Crystal; Space group; System; Theory; Remark; Result; measured
trigonal Ni3IrCo5; P31m, No. 157; -; DFT-PBEsol; -; net spin moment 1.1 μB per atom; -
rhombohedral SnRb4P2; R-3m, No. 166; -; hybrid DFT (HSE06); -; "D(E) averaged from about 0.2 eV below to about 0.2 eV above EF 0.878 states/eV per atom; Hill shear modulus 6.14 GPa; Hill-averaged Young's modulus 15.40 GPa; stiffness matrix element C11 23.63 GPa; stiffness matrix element C12 9.62 GPa; stiffness matrix element C13 5.04 GPa"; -
rhombohedral CdPb6STe6; R3m, No. 160; -; DFT (r2SCAN); -; E_form -0.5 eV per atom; -
tetragonal AlBN2; P-4m2, No. 115; -0.75% biaxial strain in the (110) plane; hybrid DFT (HSE06); -; theoretical Eg^dir 4.383 eV; -
hexagonal CuNiLa2Ge2; P-6m2, No. 187; -; HISS+SOC; -; theoretical electronic band gap 0.0 eV; -
tetragonal AlGaLu3N5; I4mm, No. 107; -; DD-r2SCANH; -; theoretical electronic band gap 1.1 eV; -
tetragonal HgK2SiSe4; I-42m, No. 121; +1.2% uniaxial strain along [001]; DFT (LDA); -; V/N 25 Å³/atom; -
Ti4ZrMo3C4; R3m; -; r2SCAN+SOC; -; D(E) averaged from about 0.4 eV below to about 0.4 eV above EF 0.798 states/eV per atom; -
trigonal GeGaSbSe; P3m1, No. 156; -; HSE06+D3(BJ); -; average electron effective mass 0.10 mₑ; -
TaTiSb; P4/nmm; -; DFT (r2SCAN); -; "mass density 10.35 g/cm^3; mean nearest-neighbour distance 2.766 Å; cell parameter a 3.865 Å; c-axis lattice parameter 7.532 Å; mean distance d_avg of the 5 nearest atoms from the Ta site 2.825 Å"; -
tetragonal HfAl2ZnN4; I-42m, No. 121; -; PET-MAD-S 1.6 (machine-learned potential); -; bulk elastic modulus 178 GPa; -
tetragonal ZnRh2Ge; P4/mmm, No. 123; -; DFT-PBEsol; -; "stiffness matrix element C13 167.0 GPa; stiffness matrix element C33 260.9 GPa; stiffness matrix element C44 59.49 GPa; Hill-averaged Poisson ratio 0.373; longitudinal sound speed in the polycrystalline material 5.140 km/s; aggregate shear-wave velocity VS 2.316 km/s"; -
SrCaSn2S4; P2/m; -; PET-OMat-S (machine-learned potential); -; bulk elastic modulus 51 GPa; -
tetragonal SnCs2Cl3Br; I4mm, No. 107; -; SevenNet-0 (machine-learned potential); -; "stiffness matrix element C44 0.77 GPa; Hill-averaged Poisson ratio 0.385"; -
orthorhombic Mg2SiO4; Cmc2_1, No. 36; +2.4% biaxial strain in the (001) plane; hybrid DFT (HSE06); -; theoretical electronic band gap 6.3 eV; unstrained Mg2SiO4 (Pnma): optical gap = 8.4 eV (optical absorption and reflectivity)
BaSi6N8O; Imm2; -; DFT-PBEsol; without LO-TO splitting; highest phonon wavenumber at q = 0 (without LO–TO splitting) 1123 cm⁻¹; -